HSE06 run on Cd2Zn3S3Se2 [R3m] finished: a-axis lattice constant = 4.027 angstrom, unit cell dimension c = 49.96 angstrom, density ρ = 4.794 g/cm³, average distance from each atom to its closest neighbor = 2.445 angstrom, minimum atomic pair distance r_min = 2.346 angstrom
HSE06 run on MgSe [Pmmn], Ag substituting for Mg (site 2 of 2), 1 in 24 finished: a-axis lattice constant = 4.250 angstrom, lattice parameter b = 13.01 angstrom, unit cell dimension c = 6.186 angstrom, ⟨dNN⟩ (dopant site, 4-fold coordination) = 2.651 angstrom, change in average atomic volume = 0.357 %
r²SCAN run on R-niobium pentoxide, silicon replacing oxygen (SiO) (next to 2 Nb), sublattice concentration 1/30 finished: a-axis lattice constant = 12.98 angstrom, lattice parameter b = 3.787 angstrom, unit cell dimension c = 4.034 angstrom, ⟨dNN⟩ (dopant site, 2-fold coordination) = 2.065 angstrom, change in average atomic volume = 0.944 %
HSE06 run on SrZnC2O6 [R-3], S substituting for O, 2.38% S finished: a-axis lattice constant = 4.944 angstrom, unit cell dimension c = 16.92 angstrom, mean distance between the dopant and the closest atom = 1.734 angstrom, change in average atomic volume = 1.651 %
r²SCAN run on B1 scandium monoselenide, lanthanum replacing scandium (LaSc), sublattice concentration 1/16 finished: a-axis lattice constant = 5.511 angstrom, ⟨dNN⟩ (dopant site, 6-fold coordination) = 2.894 angstrom, change in average atomic volume = 2.759 %
r²SCAN run on RbAuCdS2 [Pcca] finished: a-axis lattice constant = 13.92 angstrom, lattice parameter b = 5.667 angstrom, unit cell dimension c = 7.029 angstrom, density ρ = 5.500 g/cm³, average distance from each atom to its closest neighbor = 2.591 angstrom, minimum atomic pair distance r_min = 2.315 angstrom; vs measured: a = 13.93, b = 5.757, c = 6.742 Å (diffraction, on the paper's own axes)
r²SCAN run on Ba4InO [I41/a] finished: a-axis lattice constant = 7.603 angstrom, unit cell dimension c = 18.47 angstrom, density ρ = 4.232 g/cm³, average distance from each atom to its closest neighbor = 2.716 angstrom, minimum atomic pair distance r_min = 2.537 angstrom
r²SCAN run on Ca6Si2O [P21/c], hafnium replacing calcium (HfCa) (site 1 of 3), sublattice concentration 1/24 finished: a-axis lattice constant = 6.678 angstrom, lattice parameter b = 7.105 angstrom, unit cell dimension c = 11.62 angstrom, mean distance between the dopant and the closest atom = 2.075 angstrom, change in average atomic volume = 1.242 %
r²SCAN run on Sc2Ni2Zn [Immm] finished: a-axis lattice constant = 4.078 angstrom, lattice parameter b = 5.142 angstrom, unit cell dimension c = 7.463 angstrom, density ρ = 5.787 g/cm³, average distance from each atom to its closest neighbor = 2.479 angstrom, minimum atomic pair distance r_min = 2.350 angstrom
PBEsol run on CaY2Te3, (010) film, about 9 Å thick finished: a-axis lattice constant = 4.321 angstrom, lattice parameter b = 13.06 angstrom, average distance from each atom to its closest neighbor = 2.982 angstrom, distance between the outermost atomic planes = 6.582 angstrom
r²SCAN run on Ti2AlC MAX phase [P63/mmc], Bi substituting for Ti, 1 in 16 finished: a-axis lattice constant = 3.069 angstrom, unit cell dimension c = 13.98 angstrom, ⟨dNN⟩ (dopant site, 3-fold coordination) = 2.597 angstrom, change in average atomic volume = 2.843 %
HSE06 run on Zr2N2O [I4/mmm] finished: a-axis lattice constant = 3.998 angstrom, unit cell dimension c = 11.02 angstrom, density ρ = 4.271 g/cm³, average distance from each atom to its closest neighbor = 2.034 angstrom, average nearest-neighbor distance around Zr (CN = 5) = 2.113 angstrom
PBEsol run on TbPd2Ge2 [I4/mmm] finished: a-axis lattice constant = 4.211 angstrom, unit cell dimension c = 10.09 angstrom, density ρ = 9.595 g/cm³, average distance from each atom to its closest neighbor = 2.602 angstrom, minimum atomic pair distance r_min = 2.416 angstrom
r²SCAN run on LaAu4AgGa2 [R-3m] finished: a-axis lattice constant = 4.457 angstrom, unit cell dimension c = 28.05 angstrom
r²SCAN run on SrRh2SiAs [I4mm] finished: a-axis lattice constant = 4.137 angstrom, unit cell dimension c = 10.79 angstrom
r²SCAN run on Mo3Al8 [C2/m], Au substituting for Al (site 4 of 4), 1 in 24 finished: a-axis lattice constant = 9.174 angstrom, lattice parameter b = 3.673 angstrom, unit cell dimension c = 10.02 angstrom, ⟨dNN⟩ (dopant site, 12-fold coordination) = 2.798 angstrom, change in average atomic volume = 0.769 %
r²SCAN run on GeBiTe3 [P-1], silicon replacing germanium (SiGe), sublattice concentration 1/6 finished: a-axis lattice constant = 4.280 angstrom, lattice parameter b = 6.189 angstrom, unit cell dimension c = 12.21 angstrom, ⟨dNN⟩ (dopant site, 6-fold coordination) = 2.928 angstrom, change in average atomic volume = -0.326 %
r²SCAN run on Ga3Al2N3P2 [R3m] finished: a-axis lattice constant = 3.419 angstrom, unit cell dimension c = 42.76 angstrom, density ρ = 4.224 g/cm³, average distance from each atom to its closest neighbor = 2.016 angstrom, minimum atomic pair distance r_min = 1.887 angstrom
r²SCAN run on ferric oxide [R-3c], bromine replacing oxygen (BrO), sublattice concentration 1/24 finished: a-axis lattice constant = 5.037 angstrom, unit cell dimension c = 13.72 angstrom, ⟨dNN⟩ (dopant site, 4-fold coordination) = 2.287 angstrom, change in average atomic volume = 16.07 %
r²SCAN run on Mg4Sc5Al [P4/mmm], cadmium replacing magnesium (CdMg) (14-fold site), sublattice concentration 1/16 finished: a-axis lattice constant = 3.529 angstrom, unit cell dimension c = 17.90 angstrom, ⟨dNN⟩ (dopant site, 14-fold coordination) = 3.278 angstrom, change in average atomic volume = -0.398 %
r²SCAN run on Ga5AlP5Sb [Pmm2], tin replacing phosphorus (SnP) (site 2 of 5), sublattice concentration 1/20 finished: a-axis lattice constant = 3.946 angstrom, lattice parameter b = 3.939 angstrom, unit cell dimension c = 16.93 angstrom, ⟨dNN⟩ (dopant site, 4-fold coordination) = 2.559 angstrom, change in average atomic volume = 1.483 %
r²SCAN run on CaRhZn [Pnma] finished: a-axis lattice constant = 7.127 angstrom, lattice parameter b = 4.382 angstrom, unit cell dimension c = 7.318 angstrom, density ρ = 6.056 g/cm³, average distance from each atom to its closest neighbor = 2.694 angstrom, minimum atomic pair distance r_min = 2.545 angstrom
r²SCAN run on CrTi2NbN4 [P2/m] finished: a-axis lattice constant = 5.202 angstrom, lattice parameter b = 3.013 angstrom, unit cell dimension c = 5.251 angstrom
r²SCAN run on Fe3Te8 [R-3], V substituting for Fe, 1 in 9 finished: a-axis lattice constant = 9.267 angstrom, unit cell dimension c = 11.09 angstrom, ⟨dNN⟩ (dopant site, 6-fold coordination) = 2.755 angstrom, change in average atomic volume = 1.488 %
r²SCAN run on TiNbZnSn [Pmmm], Sb substituting for Sn, 1 in 8 finished: a-axis lattice constant = 3.960 angstrom, lattice parameter b = 4.069 angstrom, unit cell dimension c = 4.299 angstrom, ⟨dNN⟩ (dopant site, 12-fold coordination) = 2.913 angstrom, change in average atomic volume = 0.055 %
r²SCAN run on Hf4C3S [R-3m] finished: a-axis lattice constant = 3.353 angstrom, unit cell dimension c = 33.98 angstrom
r²SCAN run on SrCaAg3 [Cmcm], cadmium replacing calcium (CdCa), sublattice concentration 1/6 finished: a-axis lattice constant = 3.899 angstrom, lattice parameter b = 28.01 angstrom, unit cell dimension c = 4.704 angstrom, ⟨dNN⟩ (dopant site, 7-fold coordination) = 3.049 angstrom, change in average atomic volume = -3.991 %
r²SCAN run on WNi4 [C2/m] finished: a-axis lattice constant = 8.034 angstrom, lattice parameter b = 3.513 angstrom, unit cell dimension c = 5.680 angstrom
r²SCAN run on Cu2GaAlO4 [P-3m1], Mg substituting for Cu, 25% Mg finished: a-axis lattice constant = 2.928 angstrom, unit cell dimension c = 11.53 angstrom, ⟨dNN⟩ (dopant site, 2-fold coordination) = 1.999 angstrom, change in average atomic volume = 2.562 %
r²SCAN run on beta-Mn3Al9Si, cadmium replacing aluminum (CdAl) (13-fold site), sublattice concentration 1/18 finished: a-axis lattice constant = 7.490 angstrom, unit cell dimension c = 7.758 angstrom, ⟨dNN⟩ (dopant site, 13-fold coordination) = 2.869 angstrom, change in average atomic volume = 1.620 %
r²SCAN run on Ta5Nb3C8 [R-3m], nitrogen replacing carbon (NC) (site 1 of 4), 4.17% N-doped finished: a-axis lattice constant = 3.159 angstrom, unit cell dimension c = 61.93 angstrom, ⟨dNN⟩ (dopant site, 6-fold coordination) = 2.295 angstrom, change in average atomic volume = -0.115 %
PBEsol run on Co2PtNi4 [Imm2] finished: a-axis lattice constant = 2.539 angstrom, lattice parameter b = 3.497 angstrom, unit cell dimension c = 17.63 angstrom, density ρ = 11.62 g/cm³, average distance from each atom to its closest neighbor = 2.428 angstrom, minimum atomic pair distance r_min = 2.395 angstrom